Simulation summary

We ran rVV10 on BN in P6̄m2, hexagonal and found that its mean atomic volume is 9 Å³/atom. When BN (F-43m) is measured, the volume is 5.91 Å³/atom (diffraction).
When Ga₆PSb₅ in Pmm2, orthorhombic is calculated with GGA-PBEsol, the mean atomic volume is 27 Å³/atom.
We ran r²SCAN on ZnTaN₂ in P4/mmm, tetragonal and found that its mean atomic volume is 10 Å³/atom.
We ran MS0 on rhombohedral GeTe and found that its mean atomic volume is 26 Å³/atom. In experiments on GeTe (Fm-3m), the volume is 27.27 Å³/atom (diffraction).